Task: estimate the DFT (PBEsol) result for monoclinic K1 O3 Zr1 in C2/m (remark: doubtful).
Answer: m_h* (harmonic average over directions) 2.693 m0

Task: estimate the HSE06 hybrid DFT result for InCrFBrCl in Pmmm (1 + 1 superlattice).
Answer: largest local spin magnetic moment μ_spin 3.696 μ_B

Task: estimate the DFT-LDA result for tetragonal Rb2MnCl4 (dirubidium manganese tetrachloride) in I4/mmm (remark: not the ground state).
Answer: formation energy per atom -1.9 eV atom⁻¹

Q: What does DFT-LDA give for La2AgAuIn6 in P4mm (2 + 2 superlattice) (remark: doubtful: differences from other cells or methods may come from unequal k-meshes, smearings or other settings)?
A: The density of states within about 0.4 eV of the Fermi energy is 0.374 states/eV per atom.

Task: estimate the PET-MAD-S 1.6 (machine-learned potential) result for tetragonal Ag1 Au4 Ta1 in P4/mmm.
Answer: elastic constant C44 41.90 GPa, highest zone-center phonon frequency of the computed cell 160.3 cm-1, Hill-averaged Poisson ratio 0.374, longitudinal wave speed c_L in a polycrystal 3.198 km s⁻¹, polycrystalline shear wave velocity 1.432 km s⁻¹ and θ_D from elastic constants 184.9 K

Q: What does HSE06 hybrid DFT give for Hf2CoSb in P21/m?
A: The density of states within about 0.4 eV of the Fermi energy is 0.414 states/eV per atom.

Task: estimate the r²SCAN+SOC result for monoclinic S1 Se2 Te1 Zr8 in Cm (1/1 superlattice) (remark: doubtful: it includes the strain energy of another functional's geometry).
Answer: formation energy per atom -1.0 eV atom⁻¹

Q: What does HSE06 hybrid DFT give for Zr2InAl in Cmmm (remark: doubtful: it includes the strain energy of another functional's geometry)?
A: The formation energy per atom is -0.4 eV atom⁻¹.

Q: What does optB88-vdW give for monoclinic C3 N6 Sc1 Y1 in Cm (1/1 superlattice) (remark: doubtful: it includes the strain energy of another functional's geometry)?
A: The formation energy per atom is -0.9 eV atom⁻¹.

Experimentally, CdO (Fm-3m) has an optical gap of 2.5 eV (direct).
Q: What does mBEEF give for cubic CdO (cadmium monoxide) in Fm-3m (remark: doubtful: the gap is so narrow that the bands may be crossed or inverted)?
A: The computed bandgap energy is 0.1 eV.

Task: estimate the HSE06 hybrid DFT result for Ba2Sr2Hg3Ga in Pm (2 + 2 superlattice).
Answer: density of states within about 0.4 eV of the Fermi energy 0.708 states/eV per atom

Task: estimate the rVV10 result for a sheet of Mn2SSe2 (two layers, parallel, Se over Se).
Answer: density of states within about 0.2 eV of the Fermi energy 0.507 states/eV per atom, near-E_F spin polarization 27.84 %, largest local spin magnetic moment μ_spin 3.714 μ_B and adhesion energy between the two layers 0.350 J/m2

When Bi1 Te1 U1 (P4/nmm) is measured, a = 4.434, c = 9.157 Å (ZrSiS type).
Q: What does DFT (PBEsol) give for tetragonal Bi1 Te1 U1 in P4/nmm?
A: The D_calc is 11.30 g/cc, the average nearest-neighbor distance ⟨d_NN⟩ is 3.115 Å, the cell parameter a is 4.347 Å, the c lattice constant is 8.932 Å and the mean Bi–neighbor distance (8 nearest neighbors) is 3.214 Å.

Q: What does PET-OMat-S (machine-learned potential) give for orthorhombic Co1 Cu1 Fe1 Ni1 in Pmm2 (1/1 superlattice)?
A: The bulk elastic modulus is 165 GPa.

Q: What does DFT (PBEsol) give for tetragonal Ba2 Ge4 In1 Pt2 Sn1 in P4mm (1/1 superlattice)?
A: The density of states within about 0.4 eV of the Fermi energy is 0.351 states/eV per atom, the Hill-averaged shear modulus G_H is 35.26 GPa, the modulus of elasticity (Hill average) is 92.28 GPa, the Hill-averaged Poisson ratio is 0.308, the longitudinal wave speed c_L in a polycrystal is 3.843 km s⁻¹ and the polycrystalline shear wave velocity is 2.022 km s⁻¹.

Q: What does optB88-vdW give for tetragonal Co2 Ga2 Mn2 Ti1 Zr1 in P-4m2 (1/1 superlattice) (remark: doubtful: it includes the strain energy of another functional's geometry)?
A: The formation energy per atom is -0.3 eV atom⁻¹.

Q: What does DFT (PBEsol) give for La2Co2Si3Ge3 in Pmn21 (2 + 2 superlattice)?
A: The density of states within about 0.4 eV of the Fermi energy is 0.374 states/eV per atom.

Q: What does DFT-LDA give for a freestanding sheet of Nb1 Se1 Te1 (two monolayers stacked with a 180° twist, selenium over hollow sites)?
A: The density of states within about 0.2 eV of the Fermi energy is 1.007 states/eV per atom.

Q: What does HSE06 hybrid DFT give for monoclinic Au1 Cs2 Cu1 Te2 in C2/m (remark: doubtful)?
A: The m_h* (harmonic average over directions) is 0.670 m0.

Q: What does PET-OMat-S (machine-learned potential) give for tetragonal Co2 Ir2 Rh1 in P4/m (1/1 superlattice)?
A: The V/N is 13 Å^3/atom.

When BiTaO4 (Pnna) is measured, the volume is 13.72 Å³/atom (diffraction).
Task: estimate the SevenNet-0 (machine-learned potential) result for tetragonal BiTaO4 (bismuth orthotantalate) in I41/amd.
Answer: V/N 16 Å^3/atom

Task: estimate the PBEsol+DMFT result for orthorhombic Hf1 Lu1 Mn1 Ni2 in Pmmm (1/1 superlattice).
Answer: long-time d-shell moment in the paramagnet (maximum over sites) 3.247 μ_B and largest instantaneous d-electron local moment 3.451 μ_B

Task: estimate the PET-OMat-S (machine-learned potential) result for Hf2RhAu3 in P4mm.
Answer: formation energy per atom -0.7 eV atom⁻¹

Q: What does MACE-MPA-0 (machine-learned potential) give for hexagonal Ag1 Cu1 In2 in P-6m2?
A: The V/N is 20 Å^3/atom.